Calculated properties

Formula; Space group; System; observed; Functional; Result
LiGaS2; I-42d; on the lattice of LiAlS2; unstrained LiGaS2 (Pna21): band gap 3.93 eV (300 K, optical absorption); r2SCAN0; calculated E_g 5.27 eV
Ga3PtY2; Cm, monoclinic; -; -; OFR2; electronic density of states near the Fermi level (within about 0.2 eV) 0.436 states/eV per atom
hcp manganese; -; -; Mn (α, A12, I-43m): density 7.43 g/cm³ (293 K); DFT-r2SCAN; "theoretical density 8.757 g cm⁻³; mean NN distance 2.448 Å; lattice parameter a 2.455 Å; c lattice constant 3.992 Å; average distance from the Mn site to its 12 nearest neighbors 2.451 Å"
AuCu2SbSe4; I-42m, tetragonal; -; -; DFT-HSE06; highest Gamma-point phonon wavenumber of the calculated cell 236.9 cm^-1
Mg4GeTe3S2; Cm, monoclinic; -; -; DFT-HSE06; calculated lowest direct bandgap 1.155 eV
ZnNaSeH; R-3m, rhombohedral; -; -; DFT-PBEsol; Debye temperature from elastic constants 292.3 K
Ga2AlP2As; P3m1; +3.6% biaxial strain in the (0001) plane; -; DFT-HSE06; calculated E_g 1.61 eV
In2Ir; Fm-3m, cubic; -; -; N12; "electronic density of states near the Fermi level (within about 0.2 eV) 0.493 states/eV per atom; ⟨v_F⟩ 8.252 10⁵ m/s; isotropic shear modulus μ (Hill approximation) 37.18 GPa; VRH Young's modulus 100.7 GPa; elastic modulus C11 160.9 GPa; elastic modulus C12 92.49 GPa"